{"compound": "orthorhombic Br4InNa2Tl", "space_group": "Imma", "method": "DFT-PBEsol", "computed lowest direct bandgap [eV]": 2.728}
{"compound": "B2 MnPd", "space_group": "Pm-3m", "system": "-2% biaxial strain in the (111) plane", "method": "WC", "remark": "not the ground state", "net magnetic moment μ [μB per atom]": 2.17}
{"compound": "cubic BTO", "method": "hybrid DFT (HSE06)", "median of the energy distribution of optical transitions [eV]": 8.686}
{"compound": "tetragonal NbRu3", "space_group": "I4/mmm", "system": "under uniaxial strain of -1.2% in the [001] direction", "method": "DFT (r2SCAN)", "mean transverse normal strain [%]": 0.436}
{"compound": "rhombohedral O6SnSrTi2", "space_group": "R3", "method": "LDA+U", "hole eff. mass (directional harmonic avg.) [m₀]": 0.993}
{"compound": "triclinic C10H2F4O2S", "space_group": "P-1", "system": "at a pressure of 4 GPa", "method": "rVV10", "average volume per atom [Å3/atom]": 9.9, "experiment": "C10H2F4O2S (P-1) at ambient pressure: volume = 11.88 Å³/atom (120 K, diffraction)"}
{"compound": "perovskite KNiF3", "space_group": "Pm-3m", "system": "+1.5% biaxial strain in the (001) plane", "method": "TPSS", "maximum site-projected spin moment [Bohr magnetons]": 1.615, "experiment": "unstrained KNiF3 (perovskite, Pm-3m): ordered moment = 2.2 μB (for Ni)"}
{"compound": "tetragonal Al8Au", "space_group": "I4/mmm", "method": "DFT (LDA)", "D(E) averaged from about 0.2 eV below to about 0.2 eV above E_F [states/eV per atom]": 0.333}
{"compound": "tetragonal KSnTe2", "space_group": "I4/mcm", "method": "vdW-DF-cx", "average volume per atom [Å3/atom]": 34.0}
{"compound": "tetragonal OsTa5", "space_group": "P4/mmm", "method": "PBEsol+SOC", "D(E) averaged from about 0.2 eV below to about 0.2 eV above E_F [states/eV per atom]": 0.727}
{"compound": "rhombohedral H4SeY2", "space_group": "R-3m", "method": "DFT-PBEsol", "crystal density [g/cm^3]": 5.116, "mean NN distance [Å]": 2.278, "unit-cell edge length a [Å]": 3.721, "unit-cell edge length c [Å]": 21.18, "average distance from the Y site to its 7 nearest neighbors [Å]": 2.246}
{"compound": "orthorhombic CdS3Te2Zn4", "space_group": "Imm2", "method": "HLE17", "conduction-band effective mass [m₀]": 0.19}
{"compound": "Li2CaPbCl6", "space_group": "R3", "system": "-3% uniaxial strain along [0001]", "method": "DFT (r2SCAN)", "average volume per atom [Å3/atom]": 23.5}
{"compound": "Ni2SiGe", "space_group": "Fm-3m", "system": "at 12 GPa", "method": "rev-vdW-DF2", "D(E) averaged from about 0.2 eV below to about 0.2 eV above E_F [states/eV per atom]": 0.385, "mean carrier speed at the Fermi energy [10⁵ m/s]": 6.525}
{"compound": "orthorhombic K2Se2Zn", "space_group": "Ibam", "method": "PET-OMat-S (machine-learned potential)", "formation enthalpy [eV atom⁻¹]": -1.05}
{"compound": "rhombohedral Cu4Pt3", "space_group": "R3m", "system": "biaxial ε_∥ = -2%, (0001) plane", "method": "PET-OMat-S (machine-learned potential)", "ΔE vs. the undeformed cell [meV atom⁻¹]": 12.72, "mean in-plane stress (negative in compression) [GPa]": -7.880}